First-principles data

DFT (r2SCAN) gives WIr3 [Pm-3m] a net moment of 0.00 μB per atom.

DFT (r2SCAN) gives sodium calcium yttrium fluoride (NaCaYF6) [P312] a net moment of 0.00 μB per atom.

DFT (r2SCAN) gives Pb2GaOsO6 [C2/m] a net moment of 0.00 μB per atom.

r2SCAN+rVV10 gives K2Ti2O3S2 [C2/m] a net moment of 0.00 μB per atom.

DFT (r2SCAN) gives europium iridium silicide (EuIrSi) [I41md] a net moment of 0.00 μB per atom.

DFT (r2SCAN) gives Cs2ThI3Cl3 [P31m] a net moment of 0.00 μB per atom.

DFT (PBE) gives silver vanadium selenide (Ag3VSe4) [P-43m] a net moment of 0.00 μB per atom.

r2SCAN+rVV10 predicts that lithium lead bromide (LiPbBr3) [R-3] has a net moment of 0.00 μB per atom.

When VP0.5O2.5 (alloy, C2/c) is measured, the saturation moment per atom is 0.0775 μB (2 K, magnetisation). DFT (r2SCAN) predicts that V2O(PO4) [I41/amd] has a net moment of 0.62 μB per atom.

r2SCAN+U gives LiCrO(SO4) [C2/c] a net moment of 0.00 μB per atom.

DFT (r2SCAN) gives vacancy-ordered double perovskite cesium chlorostannate [Fm-3m] a net moment of 0.00 μB per atom.

DFT (PBE) gives Ti3VGa4 intermetallic [P4/mmm] a net moment of 0.00 μB per atom.